r2SCAN+rVV10 gives BaSrCuO₃ (Pmmn) (2:2 superlattice) an electronic density of states near the Fermi level (within about 0.4 eV) of 0.128 states/eV per atom and a spin polarisation in the vicinity of the Fermi level of 16.02 %.
PET-OMAD-S (machine-learned potential) predicts that YGa2 (C2/m) has a formation energy per atom of -0.6 eV per atom. Experiment gives YGa2 (P6/mmm) a formation enthalpy of -204.3 kJ/mol (powder, high-temperature direct synthesis calorimetry).
r2SCAN-L predicts that PtNiGe (P4/nmm) (remark: doubtful: it includes the strain energy of another functional's geometry) has a formation energy per atom of -0.3 eV per atom.
TM gives TaNb₂SiGe (Cmmm) (2:2 superlattice) (remark: doubtful: it includes the strain energy of another functional's geometry) a formation energy per atom of -0.7 eV per atom.
DFT (PBEsol) gives ZrTiTe₂ (P6̄m2) (2:2 superlattice) a spectral reflectance at 589 nm of 46.04 %, an optical constant n at 589 nm of 3.491, an extinction coefficient k at 589 nm of 2.389, an optical constant n at 193 nm of 1.826 and an extinction coefficient k at 193 nm of 2.317.
PET-OMat-S+D3(BJ) (machine-learned potential) gives GeS₂ (germanium disulfide) (P4₂/nmc) a formation energy per atom of -0.4 eV per atom. As measured, GeS2 (phase not stated) has a formation enthalpy of -125.4 kJ/mol (298 K).
HSE12+SOC predicts that Hf₄AgHgN₂ (P3̄m1) (2:2 superlattice) has an average volume per atom of 16 Å³ per atom.
HSE06 hybrid DFT gives Mo₂FeCoIr₄ (Pmmm) (2:2 superlattice) a formation energy per atom of 0.1 eV per atom.
r2SCAN meta-GGA gives CdNiSn₂N₄ (P222₁) (2:2 superlattice) a net spin moment of 0.3 μ_B/atom.
PET-MAD-S 1.6 (machine-learned potential) predicts that HfZrTiRuN₄ (P2/m) (1:1 superlattice) has a modulus of rigidity (Hill average) of 125.0 GPa, a Young's modulus (Voigt–Reuss–Hill average) of 321.1 GPa, a maximum zone-centre phonon frequency ω_max of the modelled cell of 579.7 cm-1, a Poisson's ratio (Hill) of 0.284, a vL (polycrystal) of 6.703 km s⁻¹ and a transverse acoustic velocity vT in polycrystalline form of 3.682 km s⁻¹.
DFT (PBEsol) predicts that AgAu (Pmma) (3:3 superlattice) has a compression modulus of 143 GPa.
r2SCAN meta-GGA gives a 2D sheet of CoSe (cobalt(II) selenide) (bilayer, 0° twist, Se at the hollow site) an electron work function of 4.5 eV.
r2SCAN meta-GGA predicts that Mg2Zn4S4TeSe (Cm) has a mean interatomic distance between zinc and its 4 nearest neighbouring atoms of 2.426 angstrom.
DFT (PBEsol) gives Ag₂AlGaS₄ (I4̄) (1:1 superlattice) a directionally averaged hole effective mass (harmonic mean) of 0.526 mₑ.
DFT (PBEsol) gives La₂VWN₄ (Pmma) (2:2 superlattice) an electronic density of states near the Fermi level (within about 0.4 eV) of 0.344 states/eV per atom, a modulus of rigidity (Hill average) of 130.3 GPa, a Young's modulus (Voigt–Reuss–Hill average) of 319.6 GPa, a Poisson's ratio (Hill) of 0.226, a vL (polycrystal) of 6.518 km s⁻¹ and a transverse acoustic velocity vT in polycrystalline form of 3.876 km s⁻¹.
r2SCAN meta-GGA predicts that Hf₄InGa (C2/m) has an electronic density of states near the Fermi level (within about 0.4 eV) of 0.423 states/eV per atom.
r2SCAN meta-GGA gives Ca2AuN (Cmcm) an average volume per atom of 20 Å³ per atom. As measured, Ca2AuN (Cmcm) has a volume of 19.89 Å³/atom (diffraction).
SOGGA gives Fe₄RbKSe₄ (P4/nmm) (2:2 superlattice) a theoretical Eg of 0.0 eV.
DFT (PBEsol) predicts that CsGeClBr₂ (P4mm) has a lattice parameter a of 5.474 angstrom, a cell length c of 5.328 angstrom, a density of 4.168 g/cm³, a mean nearest-neighbour distance of 2.808 angstrom and a mean interatomic distance between germanium and its 3 nearest neighbouring atoms of 2.618 angstrom.
HSE06 hybrid DFT gives CaNiPdGeSi (Pma2) (2:2 superlattice) a theoretical Eg of 0.0 eV.
EAM (force field) predicts that CoNiFeCu (Pmn2₁) (2:2 superlattice) has a compression modulus of 139 GPa.
PET-MAD-S 1.6 (machine-learned potential) predicts that TaTi (P-3m1) (4 + 4 superlattice) has an average volume per atom of 18 Å³ per atom.
DFT (PBEsol) gives Nb2B3 (Cmcm) a theoretical Eg of 0.0 eV.
HSE06 hybrid DFT gives NaSrSb (F4̄3m) a formation energy per atom of -0.9 eV per atom.
r2SCAN+rVV10 predicts that HfTaS₂Se₂ (Cm) has an average volume per atom of 22 Å³ per atom.
SOGGA predicts that La₂Pd₂Ag (Cmmm) (remark: doubtful: it includes the strain energy of another functional's geometry) has a formation energy per atom of -0.6 eV per atom.
SevenNet-0 (machine-learned potential) gives AuAlZn (P4/mmm) (2 + 2 superlattice) a modulus of rigidity (Hill average) of 7.44 GPa, a Young's modulus (Voigt–Reuss–Hill average) of 21.66 GPa, a Poisson's ratio (Hill) of 0.455, a vL (polycrystal) of 3.249 km s⁻¹, a transverse acoustic velocity vT in polycrystalline form of 0.934 km s⁻¹ and a θD from the mean sound velocity of 119.3 K.
HSE12 gives a 2D sheet of PbAt₂ (two monolayers in the same orientation, astatine above lead) a theoretical Eg of 2.7 eV.
SCAN+rVV10 predicts that Zn₂SnPbPBi₂Sb (P1) (1:1 superlattice) has an electronic density of states near the Fermi level (within about 0.4 eV) of 0.169 states/eV per atom.
PET-MAD-S 1.6 (machine-learned potential) gives Zr₂HfTiSi₄ (Pm) (1:1 superlattice) a formation energy per atom of -0.9 eV per atom.
r2SCAN meta-GGA predicts that CsRbMgCdSb₂ (Pmm2) (1:1 superlattice) has a θD from the mean sound velocity of 157.8 K.
PBEsol+SOC predicts that MnCu₄ZnAl₂ (P4/mmm) has a net spin moment of 0.4 μ_B/atom.